Q: What does DFT-PBEsol give for tetragonal Au₂BNiSc (P4/mmm, #123)?
A: The cell volume per atom is 14.8 Å³ per atom.

Task: estimate the DFT-r2SCAN result for rhombohedral RuTi₂V₂ (R3̄m, #166).
Answer: density of electronic states g(E) within roughly 0.2 eV on either side of the Fermi level 1.112 states/eV per atom

Task: estimate the DFT-HSE06 result for cubic Ru₂TaZr (Fm3̄m, #225).
Answer: cell volume per atom 16.3 Å³ per atom

Task: estimate the r²SCAN+SOC result for Mg4SnTe5 (Immm) (remark: doubtful: it includes the strain energy of another functional's geometry).
Answer: ΔHf -0.81 eV atom⁻¹

Q: What does DFT (LDA) give for tetragonal Cu₂PbS₄Zn (I4̄2m, #121) (remark: doubtful: it includes the strain energy of another functional's geometry)?
A: The ΔHf is -0.45 eV atom⁻¹.

Q: What does DFT-HSE06 give for rhombohedral AlCMo₂ (R3̄m, #166)?
A: The calculated electronic band gap is 0.00 eV.

Task: estimate the PBEsol+DMFT result for tetragonal CuNiS₂ (P4̄m2, #115).
Answer: largest paramagnetic-state d-shell local moment at long times 0.227 Bohr magnetons, highest instantaneous on-site magnetic moment of the d electrons 1.142 Bohr magnetons and mass enhancement m*/m 1.286

Q: What does DFT-HSE06 give for tetragonal ordered RbNaSe₀.₅Te₀.₅ (P4mm, #99) (at the lattice parameters of Cs₂Na₂SeTe)?
A: The calculated electronic band gap is 2.47 eV.

Q: What does PET-OMat-S (machine-learned potential) give for trigonal ordered In₀.₂₅Ga₀.₇₅P₀.₇₅Sb₀.₂₅ (P3m1, #156)?
A: The ΔHf is -0.24 eV atom⁻¹.

Task: estimate the DFT-r2SCAN result for CuAl2-type FeGe₂ (-2.4% [001] uniaxial strain).
Answer: strain averaged over the two transverse directions 0.353 %

Q: What does PET-MAD-S 1.6 (machine-learned potential) give for cubic Cu₄NbRh (F4̄3m, #216) (at 9 GPa)?
A: The lowest Γ-point phonon frequency excluding acoustic modes (imaginary reported as negative) is 119.2 1/cm.

Measurements on In2O7Si2 (C2/m) find a volume of 11.89 Å³/atom (300 K, diffraction).
Task: estimate the r²SCAN+D4 result for monoclinic In₂O₇Si₂ (C2/m, #12).
Answer: cell volume per atom 12.0 Å³ per atom

In experiments on unstrained AsGdO4 (I41/amd), the highest zone-centre phonon is 887 cm⁻¹ (polarised Raman).
Task: estimate the PBE0 result for zircon-type AsGdO₄ (applied [110]–[001] shear of +1.12%) (remark: without LO-TO splitting).
Answer: ω_max(Γ) 895 1/cm

Q: What does MS0 give for tetragonal La₂O₅Te₂Zr₂ (I4/mmm, #139) (at 3 GPa)?
A: The calculated smallest direct gap is 1.071 eV.

Q: What does DFT-PBEsol give for monoclinic CaPbS₂ (C2/m, #12) (remark: without LO-TO splitting)?
A: The ω_max(Γ) is 251 1/cm.

Task: estimate the HSE06+D3(BJ) result for tetragonal SV₂ (P4/nmm, #129).
Answer: calculated electronic band gap 0.00 eV

Task: estimate the HISS result for tetragonal BaSSe₂ (P4̄2₁m, #113) (-1% [100] uniaxial strain) (remark: without LO-TO splitting).
Answer: ω_max(Γ) 417 1/cm

Q: What does SCAN+rVV10 give for tetragonal F₂GeSr₂Te₂ (P4̄m2, #115)?
A: The cell volume per atom is 25.8 Å³ per atom.

Q: What does DFT-r2SCAN give for Rh3PtGa2 (P2/m)?
A: The density of electronic states g(E) within roughly 0.2 eV on either side of the Fermi level is 0.660 states/eV per atom.

Task: estimate the DFT-PBEsol result for trigonal MgO₆TeTi (P312, #149).
Answer: static relative permittivity 17.4

Task: estimate the DFT-HSE06 result for orthorhombic C₄HfTa₃ (Pmmm, #47).
Answer: incompressibility 324 GPa

Task: estimate the DFT-r2SCAN result for tetragonal MgNbTi₂ (P4/mmm, #123).
Answer: ρ0λ within the basal plane 8.958 10⁻¹⁶ Ω m² and ρ0 × λ (∥ c) 13.97 10⁻¹⁶ Ω m²

Q: What does DFT-HSE06 give for GaAlSb2 (Pmm2)?
A: The calculated smallest direct gap is 1.345 eV.

Task: estimate the DFT-r2SCAN result for ZnInAlSeS3 (P1).
Answer: cell volume per atom 23.5 Å³ per atom